r2SCAN run on trigonal NaCd2SbTe (P3m1) finished: mass density = 5.43 g/cm³, energy relative to competing phases = -5 meV atom⁻¹, cohesive energy per atom = 2.11 eV atom⁻¹
r2SCAN run on trigonal GaSeBr (P3m1) finished: conduction-band effective mass = 0.20 mₑ
r2SCAN run on Li2CuH (R-3m) finished: cell volume per atom = 10.0 Å^3/atom
r2SCAN+rVV10 run on rhombohedral rhodium oxyhydroxide (R3m) finished: mass density = 6.15 g/cm³, energy relative to competing phases = 63 meV atom⁻¹, cohesive energy per atom = 4.45 eV atom⁻¹
r2SCAN run on LaOF (P-43m) finished: highest zone-centre vibrational wavenumber excluding the longitudinal-optical (LO) shift = 521 cm⁻¹, Raman shift of the strongest line from 120 to 400 cm⁻¹ = 383 cm⁻¹, dS/dΩ of the strongest Raman line within 120–400 cm⁻¹ = 175.7 10⁻⁹ per cm and steradian, Raman efficiency summed over all non-longitudinal modes between 120 and 400 cm⁻¹ = 337.7 10⁻⁹ per cm and steradian, integrated intensity of the strongest Raman peak between 120 and 400 cm⁻¹ relative to the whole spectrum = 50 %
r2SCAN run on tetragonal NaAu4Al4 (I422) finished: mass density = 8.29 g/cm³, cohesive energy per atom = 3.72 eV atom⁻¹, density of states at the Fermi level = 0.193 per eV per atom
r2SCAN run on rhombohedral NbReO6 (R3) finished: static ε_r = 66.1
r2SCAN+rVV10, at 0 K, by one route run on orthorhombic magnesium hydroxyfluoride (Pnma) finished: spontaneous polarization = 0.0 μC/cm²
r2SCAN+rVV10 run on monoclinic CaTi2S4 (P2/m) finished: heat of formation = -1.84 eV atom⁻¹
r2SCAN run on NaHg2 (P6/mmm) finished: ratio of the two largest principal plasma energies (smaller/larger) = 0.78
HSE06 run on SnP2S6 (R3) finished: calculated band gap = 2.16 eV; vs expt.: band gap = 2.3 eV (layered rhombohedral R3, single crystal, UV-Vis-NIR transmission)
r2SCAN run on orthorhombic magnesium silicon nitride (Pna2_1) finished: static ε_r = 8.3; vs expt.: static permittivity = 10 (powder)